La2 O6 S1 in C2/c, monoclinic by BEEF-vdW → computed smallest valence-to-conduction band separation at the same k-point 4.50 eV; vs lab value: band gap = 5.3 eV (monoclinic)
stannite Cu₂ZnSnSe₄, r2SCAN-optimized structure by HISS → computed bandgap 1.01 eV; vs lab value: Cu2ZnSnSe4 (I-4): band gap = 1.05 eV (single crystal, electrolyte electroreflectance)
calcite CaCO₃ by HSE → compression modulus 79 GPa; vs lab value: bulk modulus = 70 GPa (calcite)
BiVO2(SeO3)2 in P21/c by r²SCAN0 → lattice constant a 6.797 Å, b-axis lattice constant 7.091 Å, c-axis lattice parameter 27.178 Å, angle between the a and c axes 90.15 degrees
Cl3 Zr1 in P6₃/mcm, hexagonal by MACE-MPA-0 (a learned potential that was trained on PBE), at its own relaxed structure and not DFT's → volume 38.9 Å³/atom; vs lab value: Cl3 Zr1 (C2/m): volume = 40.84 Å³/atom (diffraction)
Ce1 O4 P1 in P2₁/c, monoclinic by r²SCAN+rVV10 → compression modulus 125 GPa; vs lab value: bulk modulus = 121 GPa (polycrystal)
Al2 O4 Sr1 in P2₁, monoclinic by MS2 → volume 13.7 Å³/atom; vs lab value: volume = 13.71 Å³/atom (diffraction)
alpha-GaF₃ by BLYP → lattice constant a 5.198 Å, c-axis lattice parameter 13.315 Å; vs lab value: a = 5, c = 12.97 Å (VF3 type)
iridarsenite (IrAs₂), r2SCAN-optimized structure by evGW0 → computed smallest valence-to-conduction band separation at the same k-point 1.60 eV
Ni5 Pr1 in P6/mmm, hexagonal by revPBE+D3 → volume 13.6 Å³/atom; vs lab value: volume = 14.12 Å³/atom (diffraction)
Tl3PS4 in Pnma by optB88-vdW → E_f -0.47 eV/atom
antifluorite K₂O by r²SCAN+rVV10 → E_f -1.22 eV/atom; vs lab value: formation enthalpy = -361.5 kJ/mol, or -1.249 eV/atom (298 K)